DFT results

* As$_{2}$Ta [I4/mmm, tetragonal], (101) slab, slab thickness = 9.5 Å: HSE06 (remark: doubtful: it includes the strain energy of another functional's geometry) E$_{surf}$ 0.66 J/m^2
* FeTaTe$_{3}$ [P2$_{1}$/m, monoclinic], isolated sheet, 2-layer-thick film: HSE06+D3(BJ) magnetization M 0.49 μB/atom
* Fe$_{3}$Ni$_{2}$Pt$_{4}$ [C2/m, monoclinic], (100) slab, slab thickness = 15.7 Å: HSE06 (remark: doubtful: the result may have an error that comes from the set-up or the analysis) maximum site-projected spin moment 3.650 Bohr magnetons
* C$_{2}$SiTi [P$\bar{4}$m2, tetragonal], (100) slab, slab thickness = 14.3 Å: r2SCAN E$_{vac}$ − E$_{CBM}$ 3.67 eV
* Mo3Ga2B2 [Immm]: PBEsol heat of formation 0.07 eV atom⁻¹
* MgNOSc [P4/mmm, tetragonal], substitutional hafnium impurity at the scandium site (Hf$_{\mathrm{Sc}}$), site fraction 1/8: r2SCAN lattice parameter a 3.120 Å, unit-cell parameter c 4.367 Å, ⟨d$_{NN}$⟩ (dopant site, 6-fold coordination) 2.169 Å, change in average atomic volume 0.225 %
* Al$_{7}$Ca$_{3}$Cu$_{2}$ [C2/m, monoclinic]: r2SCAN shortest nearest-neighbor distance 2.517 Å
* CdS$_{2}$TeZn$_{2}$ [Imm2, orthorhombic]: r2SCAN lattice parameter a 4.046 Å, unit-cell parameter b 12.45 Å, unit-cell parameter c 5.726 Å
* CaHI, substitutional strontium impurity at the calcium site (Sr$_{\mathrm{Ca}}$) in a sheet, x_Sr = 12.5%: HSE12 E$_{vac}$ − E$_{CBM}$ 2.24 eV
* V7Si [I4/mmm]: MACE-MPA-0 (machine-learned potential) softest optical mode frequency at q = 0 (negative if unstable) 112.5 cm^-1
* NiSiSr [P2$_{1}$3, cubic]: PBEsol average volume per atom 20.2 Å³ per atom
* AlB$_{2}$Fe$_{2}$ [Cmmm, orthorhombic]: PBEsol average volume per atom 9.0 Å³ per atom [lab value: volume = 9.28 Å³/atom (diffraction)]